Compound	Symmetry	Case	Functional	Result	experiment
ordered CoGa0.75Al0.25	R-3m	-	r2SCAN	cell parameter a 4.014 Å; lattice parameter c 19.66 Å; D_calc 8.566 g/cm^3; nearest-neighbor distance averaged over all atoms 2.447 Å; minimum distance from Co to its nearest neighbors 2.438 Å; maximum distance from Co to its first-shell neighbors 2.480 Å	-
NiCu3Ru5	Imm2	+1% biaxial strain in the (001) plane	r2SCAN	cell parameter a 3.695 Å; lattice parameter b 8.052 Å; lattice parameter c 7.738 Å; D_calc 10.88 g/cm^3; nearest-neighbor distance averaged over all atoms 2.556 Å; minimum distance from Ru to its nearest neighbors 2.557 Å	-
palmierite-type V2Sr3O8	-	-	r2SCAN	cell parameter a 5.618 Å; lattice parameter c 20.16 Å; D_calc 4.453 g/cm^3; nearest-neighbor distance averaged over all atoms 1.888 Å; minimum distance from O to its nearest neighbors 1.698 Å; maximum distance from O to its first-shell neighbors 1.717 Å	a = 5.62, c = 20.113 Å (powder, 295 K, X-ray diffraction)
ordered W0.75Mo0.25Si2	Cmmm	(010) biaxial strain, ε = +1.2%	r2SCAN	cell parameter a 6.504 Å; lattice parameter b 15.55 Å; lattice parameter c 3.249 Å; D_calc 8.815 g/cm^3; nearest-neighbor distance averaged over all atoms 2.577 Å; minimum distance from Si to its nearest neighbors 2.559 Å	-
Mn3Fe3Ga2	Pmmm	-	PBEsol	cell parameter a 3.355 Å; lattice parameter b 3.696 Å; lattice parameter c 7.460 Å; D_calc 8.469 g/cm^3; nearest-neighbor distance averaged over all atoms 2.496 Å	-
Ga6NP5	P3m1	(0001) biaxial strain, ε = -0.5%	r2SCAN	cell parameter a 3.741 Å; lattice parameter c 18.42 Å; D_calc 4.368 g/cm^3; nearest-neighbor distance averaged over all atoms 2.249 Å; minimum distance from Ga to its nearest neighbors 1.959 Å; maximum distance from Ga to its first-shell neighbors 2.354 Å	-
MoP2	C2/m	-1.2% strain applied along the [001] axis	r2SCAN	cell parameter a 8.482 Å; lattice parameter b 3.180 Å; lattice parameter c 7.400 Å; D_calc 6.001 g/cm^3; nearest-neighbor distance averaged over all atoms 2.387 Å; minimum distance from Mo to its nearest neighbors 2.453 Å	MoP2 (C2/m): c = 7.472 Å (X-ray diffraction, on the paper's own axes)
Fe6CoNi5	P2/m	at 9 GPa	PBEsol	cell parameter a 5.988 Å; lattice parameter b 2.434 Å; lattice parameter c 8.507 Å; D_calc 9.208 g/cm^3; nearest-neighbor distance averaged over all atoms 2.428 Å; minimum distance from Fe to its nearest neighbors 2.422 Å	-
ZnLaGe	P6_3/mmc	-	PBEsol	cell parameter a 4.231 Å; lattice parameter c 8.646 Å; D_calc 6.862 g/cm^3; nearest-neighbor distance averaged over all atoms 2.716 Å	-
C7H5NO5	P-1	-	r²SCAN+D3(BJ)	cell parameter a 5.024 Å; lattice parameter b 8.687 Å; lattice parameter c 9.233 Å; D_calc 1.763 g/cm^3; nearest-neighbor distance averaged over all atoms 1.152 Å	a = 5.123, b = 8.776, c = 9.268 Å (120 K, X-ray diffraction, on the paper's own axes)
Li2AgNaRb4Te4	I-42m	-	PBEsol	cell parameter a 7.002 Å; lattice parameter c 16.02 Å; D_calc 4.215 g/cm^3; nearest-neighbor distance averaged over all atoms 3.139 Å	-
V2FeS6	C2/m	-	r²SCAN+D3(BJ)	cell parameter a 14.83 Å; lattice parameter b 3.182 Å; lattice parameter c 6.877 Å; D_calc 3.829 g/cm^3; nearest-neighbor distance averaged over all atoms 2.252 Å; lattice angle β of the conventional cell 110.7 deg	-
AgPSe	Pnma	(001) biaxial strain, ε = +0.8%	r2SCAN	cell parameter a 12.51 Å; lattice parameter b 3.681 Å; lattice parameter c 5.961 Å; D_calc 5.270 g/cm^3; nearest-neighbor distance averaged over all atoms 2.293 Å; minimum distance from P to its nearest neighbors 2.238 Å	-
NiIr2	Cmcm	-	PBEsol	cell parameter a 3.691 Å; lattice parameter b 11.31 Å; lattice parameter c 3.722 Å; D_calc 18.95 g/cm^3; nearest-neighbor distance averaged over all atoms 2.619 Å	-
CoMoNb	Cm	I4mm ordering	PBEsol	cell parameter a 3.794 Å; lattice parameter b 3.788 Å; lattice parameter c 6.226 Å; D_calc 9.656 g/cm^3; nearest-neighbor distance averaged over all atoms 2.591 Å	-
Co3Pt2Mn	C2/m	-0.75% strain applied along the [010] axis	PBEsol	cell parameter a 8.256 Å; lattice parameter b 3.639 Å; lattice parameter c 5.208 Å; D_calc 13.91 g/cm^3; nearest-neighbor distance averaged over all atoms 2.562 Å; minimum distance from Mn to its nearest neighbors 2.547 Å	-
HfLi2F6	P-31m	-	r2SCAN	cell parameter a 4.942 Å; lattice parameter c 4.620 Å; D_calc 5.205 g/cm^3; nearest-neighbor distance averaged over all atoms 2.006 Å; minimum distance from F to its nearest neighbors 2.005 Å; maximum distance from F to its first-shell neighbors 2.011 Å	a = 4.969, c = 4.637 Å (Li2ZrF6 type)
ZnCdSn2O6	R3	-	r2SCAN	cell parameter a 5.413 Å; lattice parameter c 14.11 Å; D_calc 7.112 g/cm^3; nearest-neighbor distance averaged over all atoms 2.062 Å	-
Sc3FeGa3Ge2	P-62m	-	r2SCAN	cell parameter a 6.652 Å; lattice parameter c 3.959 Å; D_calc 5.965 g/cm^3; nearest-neighbor distance averaged over all atoms 2.583 Å; minimum distance from Ga to its nearest neighbors 2.509 Å; maximum distance from Ga to its first-shell neighbors 2.671 Å	-
HfAgScS4	Imma	-2% strain applied along the [010] axis	HSE06	cell parameter a 7.534 Å; lattice parameter b 7.454 Å; lattice parameter c 10.86 Å; D_calc 5.006 g/cm^3; nearest-neighbor distance averaged over all atoms 2.518 Å; minimum distance from Hf to its nearest neighbors 2.528 Å	-
C16H16N2S4	P-1	at 2 GPa	HSE06+D3	cell parameter a 5.896 Å; lattice parameter b 7.503 Å; lattice parameter c 8.982 Å; D_calc 1.657 g/cm^3; nearest-neighbor distance averaged over all atoms 1.197 Å; minimum distance from S to its nearest neighbors 1.634 Å	-
ordered Mg0.5Zn0.5O	Cm	(001) biaxial strain, ε = +1.6%	r2SCAN	cell parameter a 11.94 Å; lattice parameter b 3.316 Å; lattice parameter c 7.504 Å; D_calc 4.213 g/cm^3; nearest-neighbor distance averaged over all atoms 1.976 Å; minimum distance from Zn to its nearest neighbors 1.976 Å	-
Al3Y9SO2	P-3m1	-	r2SCAN	cell parameter a 6.859 Å; lattice parameter c 8.403 Å; D_calc 4.584 g/cm^3; nearest-neighbor distance averaged over all atoms 2.590 Å	-
Al4Ga2N3P3	Cm	(100) biaxial strain, ε = -1%	HSE06	cell parameter a 18.26 Å; lattice parameter b 3.452 Å; lattice parameter c 5.638 Å; D_calc 3.574 g/cm^3; nearest-neighbor distance averaged over all atoms 2.015 Å; minimum distance from Al to its nearest neighbors 1.873 Å	-